RhNiAs (F4̄3m) by vdW-DF3-opt1 => V/N 14 Å3/atom [experiment: RhNiAs (P4/nmm): volume = 13.05 Å³/atom (diffraction)]
GeC (P6̄m2), (0001) biaxial strain, ε = -1% by TM => V/N 12 Å3/atom
Al₄GaN₃O₃ (Pmm2) by HSE => V/N 12 Å3/atom
Li₄NBr (R3̄m) by GGA-PBEsol => V/N 13 Å3/atom
Sr₂ZnO₂ClBr (I4mm) by r²SCAN+D3(BJ)-ATM => V/N 19 Å3/atom
Ba₃RaF₈ (Pm3̄m) by GGA-PBEsol => V/N 20 Å3/atom
HfNb₃CN₃ (P3m1) by r²SCAN => V/N 11 Å3/atom
Au₂Cu₂Sn (I4mm) by r²SCAN-L => V/N 17 Å3/atom